tetragonal spinel LiZnNbO4 was studied in the study of doping limits (r2SCAN, against HSE06's band edges), where its n-type pinning energy below the CBM equals 0.51 eV and its p-type doping limit above the VBM equals 2.05 eV.
Within r2SCAN+rVV10, Mg3BeSe4 (I-42m) is found to have an incompressibility of 57 GPa.
GeSi7 (I-43m) was studied in r2SCAN+rVV10, where its volume equals 20 Å^3/atom.
Na2Ti6O13 (C2/m, monoclinic) was studied in HSE06, where its volume equals 12 Å^3/atom. In the lab, Na2Ti6O13 (C2/m) shows a volume of 12.20 Å³/atom (diffraction).